[PET-OMat-S (machine-learned potential)] Co2AsTe2, Sn_As in a sheet, 1 out of 7: substitution energy E_sub = 0.35 eV
[TASK] Ba3SrTa2O9 (P-3m1), Re_Ta, 1 out of 4: total spin moment per cell = 2.039 Bohr magnetons, largest atomic spin magnetic moment = 1.728 Bohr magnetons
[r²SCAN+rVV10] Mg3BN3 (P4/mmm), Sb_Mg (5-fold site), 1 out of 24 (remark: doubtful): calculated largest spacing between adjacent energy levels near the Fermi level = 0.883 eV
[MS0] Cs2Zn2STe2 (C2/m), (110) surface, 12.4 Å film: ionisation energy = 3.79 eV
[r2SCAN meta-GGA] Y3Mn2Ge7 (P2/m), v_Mn^×, supercell size: 24 atoms, reference: pure elements: formation energy E_f = -0.88 eV
[SCAN+rVV10] Cs2Ag2TiS4 (P42/mcm), Sb_Ti, 1 out of 4: total spin moment per cell = 1 Bohr magnetons, largest atomic spin magnetic moment = 0.139 Bohr magnetons
[HSE06 hybrid DFT] Lu2Si2O7 (P21/m): lattice parameter a = 5.021 Å, b-axis lattice constant = 7.928 Å, unit-cell parameter c = 7.279 Å
[r2SCAN meta-GGA] Ti4WC4N (R-3m), v_W^×, calculated in a cell of 40 atoms: average displacement of first-nearest-neighbor atoms away from the defect site = 0.030 Å, maximum displacement of a host atom from its unrelaxed position = 0.071 Å
[WC] Mn4VFeAl2 (P4/mmm) (remark: doubtful): electronic DOS in a window of about ±0.4 eV centered on the Fermi energy = 0.882 states/eV per atom, near-EF spin polarization = -31.91 %, largest atomic spin magnetic moment = 1.430 Bohr magnetons
[r2SCAN meta-GGA] YCu2Ga2(100) surface (P4/nmm), slab thickness = 6.1 Å: surface energy per unit area = 1.47 J/m^2
[MACE-MPA-0 (machine-learned potential)] Ca2Ni2GaC (Immm): E_form = -0.35 eV/atom
[rev-vdW-DF2] Ir3Pt (I4/mmm), v_Ir^× (site 2 of 2), calculated in a cell of 32 atoms: electronic DOS in a window of about ±0.4 eV centered on the Fermi energy = 1.129 states/eV per atom
[r²SCAN+SOC] Hf2ZnN (R-3m), (11-20) surface, 4.8 Å film (remark: doubtful: it includes the strain energy of another functional's geometry): surface energy per unit area = 2.09 J/m^2
[HSEsol] SiSbTe3 (R-3): calculated band gap = 0.72 eV; vs lab value: band gap = 0.6 eV (powder, optical absorption edge)
[vdW-DF-cx] ScAgGe(11-20) surface (P-6m2), slab thickness = 8.6 Å: workfunction = 3.89 eV
[r2SCAN meta-GGA] La2Pd6B(0001) surface (R-3m), slab thickness = 10.3 Å (remark: doubtful): workfunction = 3.82 eV
[HSE03] MgCd2SSe2(100) surface (Cmc21), slab thickness = 18.9 Å: calculated Eg (direct) = 2.519 eV
[HSE06 hybrid DFT] AlB2-type ZrB2, Nb_Zr, 1 out of 8: substitution energy E_sub = 0.89 eV
[PET-OMat-S (machine-learned potential)] MgCd2Se3 (Cm), Cd_i^×, supercell size: 24 atoms, reference: pure elements: formation energy E_f = 2.22 eV
[PET-OMAD-S (machine-learned potential)] Hf3VC4 (Pm-3m), Va_V^×, supercell size: 32 atoms, reference: pure elements: formation energy E_f = 5.62 eV
[AM05] Mn3VCr3Ru (Pmmm) (remark: doubtful): electronic DOS in a window of about ±0.4 eV centered on the Fermi energy = 1.067 states/eV per atom, near-EF spin polarization = 37.71 %, largest atomic spin magnetic moment = 2.316 Bohr magnetons
[optB88-vdW] ZrTiGe (I4/mmm), (001) surface, 22.3 Å film: workfunction = 2.93 eV
[TASK] ordered In0.25Al0.75P0.25As0.75 (Pmm2), Ga_Al (site 3 of 3), 1 out of 12: calculated largest spacing between adjacent energy levels near the Fermi level = 2.225 eV, calculated gap between the highest occupied and lowest unoccupied levels = 2.225 eV
[DFT (PBEsol)] Sr2MgRh4As3 (C222): electronic DOS in a window of about ±0.4 eV centered on the Fermi energy = 0.544 states/eV per atom